Computed values

formula & symmetry & method & remark & energy of formation [eV/atom] & experiment \\
\hline
NbV3CsO9 & Pmn21 & PBE+U & - & -2.61 & - \\
VPbO4 & Cmmm & DFT-PBEsol & not the ground state & -1.63 & - \\
GaSb & P-6m2 & DFT (LDA) & - & 0.15 & GaSb (F-43m): formation enthalpy -41.9 kJ/mol, or -0.217 eV per atom \\
ZnMgGe2O6 & R3 & DFT-PBE & - & -1.85 & - \\